Computed values

Task: estimate the r2SCAN+rVV10 result for C4H17N2O12P3Zn2 [Pc].
Answer: mean Bader effective charge QB of N -1.13 e, mean Bader effective charge QB of H 0.30 e, mean Bader effective charge QB of Zn 1.40 e, mean Bader effective charge QB of C 0.21 e, mean Bader effective charge QB of P 3.88 e and mean Bader effective charge QB of O -1.51 e

Experimentally, Th(NO3)2(OH)2·2H2O (C2/c) has a volume of 9.71 Å³/atom (110 K, diffraction).
Task: estimate the r2SCAN+rVV10 result for Th(NO3)2(OH)2·2H2O [C2/c].
Answer: mean atomic volume 9.4 Å^3/atom

Task: estimate the DFT (r2SCAN) result for GaAg2Mg [Fm-3m].
Answer: imaginary part of the interband dielectric function at 3 eV 18 and imaginary part of the interband dielectric function at 5 eV 2.3

Q: What does r2SCAN+rVV10 give for InPd5Se2 [I4/mmm]?
A: The rigidity modulus is 30.4 GPa, the Young's modulus of elasticity is 77.9 GPa, the transverse contraction ratio is 0.28, the crystallographic density Dx is 9.23 g cm⁻³, the bulk modulus of elasticity is 49.2 GPa and the AU is 1.8.